DFT results

Ba$_{2}$ZnCdSn$_{2}$ (C2/m) / PBEsol / DOS within ~0.4 eV of E$_{F}$ 0.384 states/eV per atom / polycrystalline shear modulus in the Voigt-Reuss-Hill approximation 24.77 GPa / Young's modulus (Voigt–Reuss–Hill average) 60.87 GPa / max. Γ phonon freq. (computed cell) 171.5 cm-1 / ν (Hill average) 0.229 / longitudinal wave velocity of the polycrystalline aggregate 3.418 km s⁻¹
FeGaGe (F$\bar{4}$3m) / SevenNet-l3i5 (machine-learned potential) / longitudinal wave velocity of the polycrystalline aggregate 3.402 km s⁻¹ / polycrystalline transverse sound velocity 0.946 km s⁻¹ / θ$_{D}$^el 129.4 K
HfZr$_{3}$P$_{4}$ (Pm$\bar{3}$m) / r2SCAN+rVV10+SOC / calculated band gap E$_{g}$ 0.00 eV
NaScH4 (Cmcm) / PBEsol (remark: without LO-TO splitting) / top zone-centre optical mode 1467 cm-1
NbRuAl (Cmcm), on the lattice of ZrRuAl / vdW-DF2 / DOS within ~0.2 eV of E$_{F}$ 0.624 states/eV per atom
ZnO, +1% uniaxial strain along [11-20] / PET-OMat-S (machine-learned potential) / volume 12.5 Å³ per atom; vs measured: unstrained ZnO (P63mc): volume = 11.90 Å³/atom (293 K, diffraction)
CaCdZn$_{2}$S$_{4}$ (Amm2) / HSE06 / calculated band gap E$_{g}$ 2.79 eV
Y$_{2}$ZrAs$_{3}$ (I4/mmm) / SCAN / DOS within ~0.2 eV of E$_{F}$ 0.279 states/eV per atom
NS (P2$_{1}$/c), at 6 GPa / HSE06+D3 (remark: doubtful: a label or description may not fit the structure that was computed) / unit cell dimension a 4.225 Å / lattice parameter b 4.363 Å / cell parameter along the c axis 6.492 Å; vs measured: NS (P21/c): a = 4.153, b = 4.439, c = 7.637 Å (295 K, on the paper's own axes)
Cd4SnTe5 (Imm2) / PBEsol / formation energy -0.28 eV/atom
BaSr$_{2}$CaS$_{4}$ (P2/m) / r2SCAN (remark: without LO-TO splitting) / top zone-centre optical mode 266 cm-1
InGa$_{2}$AlAs$_{4}$ (Amm2) / r2SCAN / volume 24.2 Å³ per atom
Pd2InMg (Fm-3m) / PBEsol / formation energy -0.67 eV/atom
MgGa$_{2}$Se$_{2}$Te$_{2}$ (C2), +2% biaxial strain in the (100) plane / BEEF-vdW / energy relative to the unstrained structure 3.020 meV/atom / mean biaxial stress (tension positive) 0.818 GPa
ZrPt$_{2}$Ga (P6$_{3}$/mmc) / r2SCAN / calculated band gap E$_{g}$ 0.00 eV
vacancy-ordered double perovskite Cs$_{2}$HfBr$_{6}$ (Fm$\bar{3}$m), started as Fm-3m / r2SCAN / unit cell dimension a 10.97 Å / density 4.646 g/cm3 / average nearest-neighbour interatomic distance 2.899 Å / shortest interatomic distance involving Hf 2.618 Å; vs measured: a = 10.91 Å (K2PtCl6 type)